- Ga₂Si₂O₇ (C2/m): DD-r2SCANH calculated Eg 7.34 eV
- IrPdO₂ (R3̄m): HISS+SOC calculated Eg 0.00 eV
- Ag₂HgCl₂Br₂ (C2): GFN1-xTB (tight binding) (remark: doubtful: it relaxed to a cell whose proportions differ from the given one's by over 8%) calculated Eg 3.03 eV
- LiAgTe (Cmme): PBEsol calculated Eg 1.57 eV
- ordered Sr₂AsCl₀.₅Br₀.₅ (P2/m): HISS calculated Eg 2.24 eV
- AlPd2 (I4/mmm): r2SCAN+SOC calculated Eg 0.00 eV
- MnGaSn (I4mm): HSE06 (remark: not the ground state) calculated Eg 0.00 eV
- InGaZnO₄ (R3m), +1.5% shear, axes [0001] and [112̄0]: HSE06 calculated Eg 2.95 eV [lab value: unstrained InGaZnO4 (R-3m): band gap 3.27 eV (powder, optical gap)]
- half-Heusler ZrPdGe (F4̄3m): PBEsol calculated Eg 0.69 eV
- CdZn3S3Se (R3m): LDA (VWN) calculated Eg 1.03 eV
- Ag2CdGeS4 (I-42m), +2% uniaxial strain along [100], other dimensions held: PBEsol calculated Eg 0.35 eV [lab value: unstrained Ag2CdGeS4 (orthorhombic): band gap 2.32 eV]
- AlZrCN (R3m): r²SCAN (remark: doubtful: the gap is so narrow that the bands may be crossed or inverted) calculated Eg 0.08 eV
- YScS2 (Cm): HSE06 calculated Eg 0.00 eV
- GaAl₂BN₄ (I4̄2m), P = 9 GPa: AM05 calculated Eg 3.05 eV
- SiC (Cmmm), P = 9 GPa: HSE06+D3(BJ) calculated Eg 0.00 eV [lab value: SiC (4H, P63mc): band gap 3.28 eV (p-type)]
- LiSr₂AsO (P4/mmm): WC calculated Eg 0.00 eV
- NbPdCu4 (F-43m): HSE06 calculated Eg 0.00 eV
- HfSn2GeO8 (Imm2): r²SCAN calculated Eg 2.46 eV
- cubic TiS2 (Fd-3m): r2SCANh calculated Eg 0.28 eV [lab value: TiS2 (P-3m1): band gap 0.3 eV (give or take 0.1, an indirect gap, at an unstated temperature, by angle-resolved photoemission, on a nearly stoichiometric sample)]
- WNi₃Zn₂ (P4/mmm): MS-B86bl calculated Eg 0.00 eV
- 3R-MoS₂ (R3m), +1.5% strain applied along the [112̄0] axis: HSE06+D3(BJ) calculated Eg 1.39 eV
- LuCd2 (P6/mmm): HSE06 calculated Eg 0.00 eV
- Li₃Lu₂ScSe₆ (P3̄1m): r²SCAN calculated Eg 1.72 eV
- TiV₂Si₂C₅ (P3m1), same cell size and shape as TiNb₂Si₂C₅: AM05 calculated Eg 0.00 eV
- AlSe (P6₃/mmc): PBEsol+D3 calculated Eg 0.00 eV
- Ta3Ag2 (Fmmm): r2SCAN+SOC calculated Eg 0.00 eV
- BeHgZn₂S₄ (R3m): LDA calculated Eg 0.84 eV
- ScInW2N6 (Pm), -1% biaxial strain in the (100) plane: HSEsol calculated Eg 2.41 eV
- ordered Sc₀.₇₅In₀.₂₅N (Pm3̄m), -3% strain applied along the [111] axis: HSE06 calculated Eg 1.35 eV
- In₃BP₃As (R3m): LDA calculated Eg 0.00 eV
- Pb₃SnSe₂Te₂ (R3m): rev-vdW-DF2 (remark: doubtful: the gap is so narrow that the bands may be crossed or inverted) calculated Eg 0.14 eV
- SO₂Cl₂ (Fdd2), P = 4 GPa: DD-r2SCANH calculated Eg 7.41 eV